{"formula": "LiBaF3", "sg": "Pm-3m", "case": "compare: mixture", "xc": "DFT (PBEsol)", "volume in PBEsol [Å³ per atom]": 12.40, "formation energy in PBEsol [eV per atom]": -3.524}
{"formula": "Cu3NaO4", "sg": "Pm-3n", "case": "compare: mixture", "xc": "DFT (PBEsol)", "volume in PBEsol [Å³ per atom]": 9.82, "formation energy in PBEsol [eV per atom]": -0.810, "largest moment on an atom in PBEsol [μB]": 0.00}
{"formula": "CaCuAs", "sg": "P63/mmc", "case": "compare: mixture", "xc": "DFT (PBEsol)", "volume in PBEsol [Å³ per atom]": 19.30, "formation energy in PBEsol [eV per atom]": -0.828}
{"formula": "L12 ZrPt3", "sg": "Pm-3m", "case": "compare: structure", "xc": "DFT (PBEsol)", "volume in PBEsol [Å³ per atom]": 15.96, "formation energy in PBEsol [eV per atom]": -1.057, "measured": "volume 15.88 Å³/atom (diffraction); ZrPt3 (P63/mmc): formation enthalpy -552 kJ/mol, or -1.43 eV/atom (298 K)"}
{"formula": "Na3AsF6", "sg": "C2/m", "case": "compare: mixture", "xc": "DFT (PBEsol)", "volume in PBEsol [Å³ per atom]": 14.73, "formation energy in PBEsol [eV per atom]": -2.465}
{"formula": "C3Ta3W", "sg": "R3m", "case": "compare: mixture", "xc": "DFT (PBEsol)", "volume in PBEsol [Å³ per atom]": 11.83, "formation energy in PBEsol [eV per atom]": -0.558}
{"formula": "Heusler Fe2SiTi", "case": "compare: mixture", "xc": "DFT (PBEsol)", "volume in PBEsol [Å³ per atom]": 11.13, "formation energy in PBEsol [eV per atom]": -0.776}
{"formula": "C-type AlP3O9", "sg": "Cc", "case": "compare: mixture", "xc": "DFT (PBEsol)", "volume in PBEsol [Å³ per atom]": 11.61, "formation energy in PBEsol [eV per atom]": -2.418, "measured": "volume 11.39 Å³/atom (diffraction)"}
{"formula": "Ru3Si2Th", "sg": "P6/mmm", "case": "compare: mixture", "xc": "DFT (PBEsol)", "volume in PBEsol [Å³ per atom]": 16.08, "formation energy in PBEsol [eV per atom]": -0.750}
{"formula": "double perovskite Ba2NbO6Sc", "case": "compare: mixture", "xc": "DFT (PBEsol)", "volume in PBEsol [Å³ per atom]": 13.72, "formation energy in PBEsol [eV per atom]": -3.226}
{"formula": "cubic perovskite BRh3Sc", "case": "compare: mixture", "xc": "DFT (PBEsol)", "volume in PBEsol [Å³ per atom]": 13.49, "formation energy in PBEsol [eV per atom]": -0.759, "measured": "volume 13.56 Å³/atom (diffraction)"}
{"formula": "S-phase Al2CuMg", "case": "compare: elements", "xc": "DFT (PBEsol)", "volume in PBEsol [Å³ per atom]": 16.17, "formation energy in PBEsol [eV per atom]": -0.183, "measured": "volume 16.55 Å³/atom (diffraction), formation enthalpy -63.3 kJ/mol"}
{"formula": "O5Ti4", "sg": "I4/m", "case": "compare: mixture", "xc": "DFT (PBEsol)", "volume in PBEsol [Å³ per atom]": 9.81, "formation energy in PBEsol [eV per atom]": -2.842}
{"formula": "PdSnF8", "sg": "Imm2", "case": "compare: mixture", "xc": "DFT (PBEsol)", "volume in PBEsol [Å³ per atom]": 13.25, "formation energy in PBEsol [eV per atom]": -1.752}
{"formula": "AgKS", "sg": "P63/mmc", "case": "compare: structure", "xc": "DFT (PBEsol)", "volume in PBEsol [Å³ per atom]": 24.18, "formation energy in PBEsol [eV per atom]": -0.666}
{"formula": "AsFeTa", "sg": "Pnma", "case": "compare: mixture", "xc": "DFT (PBEsol)", "volume in PBEsol [Å³ per atom]": 13.51, "formation energy in PBEsol [eV per atom]": -0.485, "largest moment on an atom in PBEsol [μB]": 0.00}
{"formula": "η-MgZn2", "case": "compare: elements", "xc": "DFT (PBEsol)", "volume in PBEsol [Å³ per atom]": 15.86, "formation energy in PBEsol [eV per atom]": -0.149, "measured": "volume 16.23 Å³/atom (diffraction), formation enthalpy -32.7 kJ/mol (298 K, tin solution calorimetry)"}
{"formula": "Ag2Cs3O4", "sg": "Cmcm", "case": "compare: mixture", "xc": "DFT (PBEsol)", "volume in PBEsol [Å³ per atom]": 22.23, "formation energy in PBEsol [eV per atom]": -0.836, "largest moment on an atom in PBEsol [μB]": 0.32}
{"formula": "LiMgFeH7", "sg": "Pmn21", "case": "compare: mixture", "xc": "DFT (PBEsol)", "volume in PBEsol [Å³ per atom]": 6.73, "formation energy in PBEsol [eV per atom]": -0.290}
{"formula": "NiSnTh", "sg": "F-43m", "case": "compare: elements", "xc": "DFT (PBEsol)", "volume in PBEsol [Å³ per atom]": 22.86, "formation energy in PBEsol [eV per atom]": -0.689, "measured": "volume 23.35 Å³/atom (diffraction)"}
{"formula": "alpha-HNaO", "sg": "Cmcm", "case": "compare: structure", "xc": "DFT (PBEsol)", "volume in PBEsol [Å³ per atom]": 10.41, "formation energy in PBEsol [eV per atom]": -1.356, "measured": "formation enthalpy -427 kJ/mol (298 K); HNaO (P21/m): volume 10.98 Å³/atom (diffraction)"}
{"formula": "Cu2IrO3", "sg": "C2/m", "case": "compare: mixture", "xc": "DFT (PBEsol)", "volume in PBEsol [Å³ per atom]": 11.65, "formation energy in PBEsol [eV per atom]": -0.506, "largest moment on an atom in PBEsol [μB]": 0.61}
{"formula": "LaRu3B2", "sg": "P6/mmm", "case": "compare: mixture", "xc": "DFT (PBEsol)", "volume in PBEsol [Å³ per atom]": 13.29, "formation energy in PBEsol [eV per atom]": -0.411, "measured": "volume 13.63 Å³/atom (diffraction)"}
{"formula": "FLi", "sg": "P42/mnm", "case": "compare: structure", "xc": "DFT (PBEsol)", "volume in PBEsol [Å³ per atom]": 10.44, "formation energy in PBEsol [eV per atom]": -2.926, "measured": "FLi (Fm-3m): volume 8.17 Å³/atom (diffraction), formation enthalpy -616 kJ/mol (298 K)"}
{"formula": "ZrTa2B6", "sg": "P63/mmc", "case": "compare: mixture", "xc": "DFT (PBEsol)", "volume in PBEsol [Å³ per atom]": 9.33, "formation energy in PBEsol [eV per atom]": -0.849}
{"formula": "CsK2Sb", "sg": "Fm-3m", "case": "compare: elements", "xc": "DFT (PBEsol)", "volume in PBEsol [Å³ per atom]": 38.96, "formation energy in PBEsol [eV per atom]": -0.420}
{"formula": "Hg2I6Ti", "sg": "P-1", "case": "compare: mixture", "xc": "DFT (PBEsol)", "volume in PBEsol [Å³ per atom]": 35.67, "formation energy in PBEsol [eV per atom]": -0.458}
{"formula": "YTiB4", "sg": "P6/mmm", "case": "compare: mixture", "xc": "DFT (PBEsol)", "volume in PBEsol [Å³ per atom]": 9.95, "formation energy in PBEsol [eV per atom]": -0.858}
{"formula": "Na2O4W", "sg": "Fd-3m", "case": "compare: elements", "xc": "DFT (PBEsol)", "volume in PBEsol [Å³ per atom]": 13.49, "formation energy in PBEsol [eV per atom]": -2.172, "measured": "volume 13.59 Å³/atom (298 K, diffraction), formation enthalpy -370.2 kcal/mol, or -2.293 eV/atom (298 K)"}
{"formula": "Ir7Sc4Si6", "sg": "Im-3m", "case": "compare: elements", "xc": "DFT (PBEsol)", "volume in PBEsol [Å³ per atom]": 14.96, "formation energy in PBEsol [eV per atom]": -1.097}
{"formula": "S6ScTb3", "sg": "R3", "case": "compare: structure", "xc": "DFT (PBEsol)", "remark": "4f levels left out", "volume in PBEsol [Å³ per atom]": 23.75, "formation energy in PBEsol [eV per atom]": -2.037}
{"formula": "CaPb3Se4", "sg": "Pm-3m", "case": "compare: mixture", "xc": "DFT (PBEsol)", "volume in PBEsol [Å³ per atom]": 27.77, "formation energy in PBEsol [eV per atom]": -0.903}